Computed values

When CsCl-type RhGa is calculated with PET-OMATPES (a learned potential that was trained on r2SCAN), at its own relaxed structure and not DFT's, the E_form is -0.72 eV/atom. Experimentally, it has a formation enthalpy of -146.4 kJ/mol (powder, high-temperature direct synthesis calorimetry).

When Rb₂In₂(Te₄O₁₀)(TeO₃)₂ (space group No. 2) (using the r²SCAN-relaxed structure) is calculated with G0W0 and the Bethe-Salpeter equation, for the lowest exciton, which may be dark or indirect, the computed optical bandgap is 4.25 eV.

We ran PBE on hexagonal perovskite Ba₅Nb₄O₁₅ and found that its lattice parameter a is 5.846 Å and its lattice parameter c is 11.916 Å. When it is measured, a = 5.79, c = 11.75 Å (Ba5Ta4O15 type).

When filled skutterudite CeRu₄P₁₂ is calculated with r2SCAN+D3, the volume is 15.2 Å^3/atom.

When NaAsS₂ (space group No. 14) is calculated with HSE06+D3, the computed electronic band gap is 2.03 eV. When it is measured, the band gap is 2.23 eV.

When Fe₃Al₂Si₃O₁₂ (space group No. 230) is calculated with HSE06+D3 (remark: D3 may have made this false), the net magnetic moment μ is 0.20 μ_B/atom.

We ran DD-RSH-CAM with spin-orbit coupling on rock-salt silver(I) chloride (space group No. 225) (using the r²SCAN-relaxed structure) and found that its computed electronic band gap is 3.58 eV. As measured, AgCl (Fm-3m) has a band gap of 3.25 eV.

We ran HSEsol on eta-TiNi3 (space group P63/mmc) and found that its volume is 11.0 Å^3/atom. Measurements on it find a volume of 11.67 Å³/atom (diffraction).

We ran r2SCANh on CoFe₂O₄ (cobalt ferrite) (space group No. 74) and found that its lattice parameter a is 5.913 Å, its lattice constant b is 5.873 Å and its lattice parameter c is 8.374 Å.

When tetragonal lithium yttrium fluoride is calculated with rev-vdW-DF2 (remark: without LO-TO splitting), the highest phonon wavenumber at q = 0 (without LO–TO splitting) is 466 cm-1. Measurements on it find a highest zone-centre phonon of 447 cm⁻¹ (Raman).

We ran r2SCAN on YAG (yttrium aluminum garnet) and found that its C33 is 336 GPa, its C44 is 114 GPa and its C66 is 114 GPa. Measurements on it find a C44 of 115.1 GPa (295 K).

When bismoclite (bismuthyl chloride) is calculated with RPBE (remark: it relaxed far from the starting structure; the highest polar mode's), the zone-centre transverse optical phonon frequency is 477 cm-1.